Computed values

[PBEsol] Ga-I (remark: doubtful): b lattice parameter = 7.640 Å, c-axis lattice parameter = 4.520 Å [experiment: a = 4.523, b = 7.661, c = 4.524 Å (diffraction, on the paper's own axes)]
[r²SCAN+D3(BJ)] NbBr4 (C2/m, No. 12), Te atom occupying a Br lattice site (TeBr) (site 3 of 3), 12.5% Te doping: b lattice parameter = 7.405 Å, c-axis lattice parameter = 8.674 Å, ⟨d_NN⟩ (dopant site, 2-fold coordination) = 2.668 Å, volume change per atom = 3.243 %
[PBE] TiO2 (Pnma), Sn substituting for Ti, 1 in 8: b lattice parameter = 3.816 Å, ⟨d_NN⟩ (dopant site, 5-fold coordination) = 2.014 Å
[r²SCAN+D3(BJ)] Te2Se (C2, No. 5): b lattice parameter = 4.457 Å, c-axis lattice parameter = 5.630 Å, density = 5.921 g/cm3, average distance from each atom to its closest neighbor = 2.640 Å, average bond length from Se to its 2 closest atoms = 2.640 Å, average bond length from Te to its 2 closest atoms = 2.734 Å
[r2SCAN] LiHS (Pmc21, No. 26): b lattice parameter = 3.918 Å, c-axis lattice parameter = 7.834 Å [experiment: a = 6.149, b = 3.938, c = 7.834 Å (diffraction, on the paper's own axes)]
[PBE] SnSi (Pmma, No. 51), Ga atom occupying a Si lattice site (GaSi), 6.25% Ga doping: b lattice parameter = 4.313 Å, ⟨d_NN⟩ (dopant site, 4-fold coordination) = 2.566 Å, volume change per atom = 0.189 %
[PBE] KCuZrS3 (Cmcm, No. 63), Zn atom occupying a Cu lattice site (ZnCu), 1 out of 6 (remark: doubtful): b lattice parameter = 14.38 Å
[PBEsol] Pb2WO5 (C2/m, No. 12), Sb atom occupying a Pb lattice site (SbPb) (5-fold site), 12.5% Sb doping: b lattice parameter = 5.782 Å, c-axis lattice parameter = 7.364 Å, ⟨d_NN⟩ (dopant site, 5-fold coordination) = 2.316 Å, volume change per atom = -2.022 %